Computed values

Q: What does DFT-PBEsol give for RbCuMgS2 (space group Cmme)?
A: The ρ_calc is 3.346 g/cm³, the mean nearest-neighbor separation is 2.450 Å, the cell parameter a is 6.176 Å, the lattice parameter b is 13.73 Å, the c is 5.558 Å and the average distance from the Mg site to its 4 nearest neighbors is 2.471 Å.

Task: estimate the DFT-HSE06 result for orthorhombic CdMgSe₂ (cadmium magnesium selenide) (space group Cmc2₁).
Answer: ρ_calc 4.748 g/cm³, mean nearest-neighbor separation 2.582 Å, cell parameter a 3.964 Å, lattice parameter b 16.09 Å and c 6.462 Å

Q: What does HSE06+D3 give for monoclinic C₄H₄N₆S₅ (space group P2₁/c)?
A: The ρ_calc is 2.052 g/cm³, the mean nearest-neighbor separation is 1.338 Å, the cell parameter a is 6.854 Å, the lattice parameter b is 14.67 Å, the c is 9.980 Å and the angle β between the conventional lattice vectors a and c is 107.0 °.

Task: estimate the DFT-r2SCAN result for orthorhombic Sc₂BiSe (scandium bismuth selenide) (space group Pmmn).
Answer: ρ_calc 6.618 g/cm³, mean nearest-neighbor separation 2.787 Å, cell parameter a 4.018 Å, lattice parameter b 5.774 Å, c 8.171 Å and average distance from the Bi site to its 6 nearest neighbors 2.955 Å

Q: What does DFT-r2SCAN give for monoclinic Pb₂MgWO₆ (lead magnesium tungsten oxide) (space group P2₁/c)?
A: The ρ_calc is 9.392 g/cm³, the mean nearest-neighbor separation is 2.078 Å, the cell parameter a is 5.672 Å, the lattice parameter b is 5.637 Å, the c is 9.751 Å and the angle β between the conventional lattice vectors a and c is 125.4 °.
As measured, Pb2MgWO6 (C2221) has a density of 9190 kg/m³.

Task: estimate the DFT-r2SCAN result for orthorhombic Be₈HfSc₃ intermetallic (space group Fmmm).
Answer: ρ_calc 3.917 g/cm³, mean nearest-neighbor separation 2.376 Å, cell parameter a 6.293 Å, lattice parameter b 7.747 Å, c 13.41 Å and average distance from the Sc site to its 12 nearest neighbors 2.745 Å

Task: estimate the DFT-r2SCAN result for tetragonal FeCoNi₄Zn₂C₂ (space group I4/mmm).
Answer: ρ_calc 8.150 g/cm³, mean nearest-neighbor separation 2.004 Å, cell parameter a 5.301 Å, c 7.314 Å and average distance from the Fe site to its 2 nearest neighbors 1.824 Å

Q: What does DFT-HSE06 give for tetragonal Na₂ZnF₄ (sodium zinc fluoride) (space group I4/mmm)?
A: The ρ_calc is 3.292 g/cm³, the mean nearest-neighbor separation is 2.052 Å, the cell parameter a is 4.010 Å, the c is 11.75 Å and the average distance from the Na site to its 9 nearest neighbors is 2.677 Å.

Q: What does DFT-PBEsol give for orthorhombic perovskite NaTaO₃ (space group Pnma)?
A: The ρ_calc is 7.100 g/cm³, the mean nearest-neighbor separation is 2.066 Å, the cell parameter a is 5.532 Å, the lattice parameter b is 7.787 Å, the c is 5.471 Å and the minimum distance from Ta to any other atom is 1.982 Å.
In the lab, NaTaO3 (Pnma) shows a density of 7.127 g/cm³ (single crystal) and a = 5.494, b = 7.751, c = 5.513 Å (diffraction, on the paper's own axes).

Q: What does DFT-r2SCAN give for orthorhombic Cu₈In₂SnPbSb₄ (space group Cmmm)?
A: The ρ_calc is 8.144 g/cm³, the mean nearest-neighbor separation is 2.675 Å, the cell parameter a is 8.059 Å, the lattice parameter b is 10.98 Å, the c is 7.145 Å and the average distance from the Cu site to its 6 nearest neighbors is 2.711 Å.

Task: estimate the DFT-r2SCAN result for hexagonal BaSrNH (space group P6₃mc).
Answer: ρ_calc 4.471 g/cm³, mean nearest-neighbor separation 2.525 Å, cell parameter a 4.496 Å, c 10.18 Å and average distance from the Sr site to its 5 nearest neighbors 2.577 Å

Q: What does DFT-r2SCAN give for orthorhombic Mn₃Ga₂Si (manganese gallium silicide) (space group Cmmm)?
A: The ρ_calc is 7.158 g/cm³, the mean nearest-neighbor separation is 2.599 Å, the cell parameter a is 3.754 Å, the lattice parameter b is 11.21 Å, the c is 3.664 Å and the average distance from the Ga site to its 12 nearest neighbors is 2.635 Å.

Task: estimate the DFT-PBEsol result for tetragonal Y₄InTe₂S (space group I4/mmm).
Answer: ρ_calc 5.947 g/cm³, mean nearest-neighbor separation 2.902 Å, cell parameter a 5.978 Å, c 11.84 Å and average distance from the Y site to its 6 nearest neighbors 2.981 Å

Q: What does DFT-r2SCAN give for monoclinic LuCrO₄ (lutetium chromium oxide) (space group C2/c)?
A: The ρ_calc is 7.104 g/cm³, the mean nearest-neighbor separation is 1.816 Å, the cell parameter a is 7.013 Å, the lattice parameter b is 11.06 Å, the c is 4.959 Å and the angle β between the conventional lattice vectors a and c is 135.0 °.

Q: What does DFT-PBEsol give for orthorhombic TbRu₂GeC (space group Cmcm)?
A: The ρ_calc is 9.708 g/cm³, the mean nearest-neighbor separation is 2.139 Å, the cell parameter a is 3.843 Å, the lattice parameter b is 11.04 Å, the c is 7.185 Å and the average distance from the Tb site to its 4 nearest neighbors is 2.681 Å.

Task: estimate the DFT-r2SCAN result for monoclinic Y₃Sc₃Ta₂O₁₄ (yttrium scandium tantalum oxide) (space group C2).
Answer: ρ_calc 5.952 g/cm³, mean nearest-neighbor separation 2.045 Å, cell parameter a 10.26 Å, lattice parameter b 7.384 Å, c 7.275 Å and angle β between the conventional lattice vectors a and c 90.36 °

Q: What does DFT-r2SCAN give for orthorhombic Ag₂MgSiS₄ (space group Pmn2₁)?
A: The ρ_calc is 3.814 g/cm³, the mean nearest-neighbor separation is 2.266 Å, the cell parameter a is 7.546 Å, the lattice parameter b is 7.010 Å, the c is 6.524 Å and the average distance from the Mg site to its 4 nearest neighbors is 2.465 Å.

Task: estimate the DFT-PBEsol result for Sm3InO (space group Pm-3m).
Answer: ρ_calc 8.230 g/cm³, mean nearest-neighbor separation 2.651 Å, cell parameter a 4.897 Å and average distance from the Sm site to its 2 nearest neighbors 2.448 Å

Q: What does HSE06+D3 give for CH4 (space group I-43m) (at 0.5 GPa) (remark: doubtful: the pseudopotential, basis or grid may have caused an error)?
A: The ρ_calc is 0.626 g/cm³.

Q: What does DFT-PBEsol give for orthorhombic Hf₂FeGe (hafnium iron germanide) (space group Cmcm)?
A: The ρ_calc is 12.31 g/cm³, the mean nearest-neighbor separation is 2.610 Å, the cell parameter a is 3.327 Å, the lattice parameter b is 19.08 Å, the c is 4.127 Å and the average distance from the Ge site to its 2 nearest neighbors is 2.512 Å.

Q: What does DFT-r2SCAN give for hexagonal ScTiPbN (scandium titanium lead nitride) (space group P6₃mc)?
A: The ρ_calc is 8.054 g/cm³ and the mean nearest-neighbor separation is 2.378 Å.

Task: estimate the DFT-r2SCAN result for Cd5OTe4 (space group I-4m2).
Answer: ρ_calc 5.993 g/cm³, mean nearest-neighbor separation 2.672 Å, cell parameter a 4.489 Å, c 29.94 Å and average distance from the Te site to its 4 nearest neighbors 2.824 Å

Q: What does DFT-HSE06 give for Rb2LiAsF6 (space group Fm-3m) (-1.2% uniaxial strain along [001])?
A: The ρ_calc is 4.066 g/cm³, the mean nearest-neighbor separation is 2.248 Å, the smallest first-neighbour distance of arsenic is 2.061 Å, the d_max from As to its first coordination shell is 2.061 Å and the average transverse strain is 0.531 %.

Task: estimate the DFT-r2SCAN result for orthorhombic LuWO₄ (lutetium tungsten oxide) (space group Cmmm).
Answer: ρ_calc 9.341 g/cm³, mean nearest-neighbor separation 1.990 Å, cell parameter a 6.722 Å, lattice parameter b 6.858 Å, c 3.261 Å and average distance from the Lu site to its 6 nearest neighbors 2.200 Å

Q: What does DFT-PBEsol give for CoInGe (space group P4/nmm)?
A: The ρ_calc is 8.420 g/cm³, the mean nearest-neighbor separation is 2.523 Å, the cell parameter a is 4.081 Å, the c is 5.834 Å and the average distance from the In site to its 10 nearest neighbors is 2.844 Å.

Task: estimate the DFT-r2SCAN result for tetragonal Mn₂VGa₃ intermetallic (space group P4/mmm).
Answer: ρ_calc 7.408 g/cm³, mean nearest-neighbor separation 2.686 Å, cell parameter a 2.695 Å, c 11.42 Å and average distance from the V site to its 12 nearest neighbors 2.705 Å

Q: What does DFT-r2SCAN give for tetragonal CaCdO₂ (calcium cadmium oxide) (space group P4/mmm)?
A: The ρ_calc is 5.677 g/cm³, the mean nearest-neighbor separation is 2.376 Å, the cell parameter a is 3.370 Å, the c is 4.753 Å and the average distance from the Ca site to its 6 nearest neighbors is 2.381 Å.

Q: What does DFT-r2SCAN give for monoclinic AlZr₅C₆ (aluminum zirconium carbide) (space group C2/m)?
A: The ρ_calc is 6.059 g/cm³, the mean nearest-neighbor separation is 2.321 Å, the cell parameter a is 5.725 Å, the lattice parameter b is 9.891 Å, the c is 5.707 Å and the angle β between the conventional lattice vectors a and c is 109.7 °.

Q: What does DFT-r2SCAN give for monoclinic Cs₂Rb₂Hg₂PAs (space group Pm)?
A: The ρ_calc is 4.795 g/cm³, the mean nearest-neighbor separation is 3.069 Å, the cell parameter a is 6.785 Å, the lattice parameter b is 7.083 Å, the c is 6.965 Å and the angle β between the conventional lattice vectors a and c is 102.5 °.

Q: What does DFT-HSE06 give for In2Ga3Al3As8 (space group P3m1) (P3m1 order with 40% unlike pairs)?
A: The ρ_calc is 4.798 g/cm³, the mean nearest-neighbor separation is 2.481 Å, the cell parameter a is 4.077 Å and the c is 26.90 Å.

Q: What does r2SCAN+rVV10 give for GeIn4STe6 (space group P-3m1)?
A: The ρ_calc is 6.241 g/cm³, the mean nearest-neighbor separation is 2.882 Å, the cell parameter a is 4.186 Å, the c is 23.31 Å and the average distance from the In site to its 6 nearest neighbors is 2.953 Å.

Task: estimate the DFT-PBEsol result for hexagonal PtAu₅ intermetallic (space group P-62m).
Answer: ρ_calc 19.61 g/cm³, cell parameter a 4.916 Å and c 4.772 Å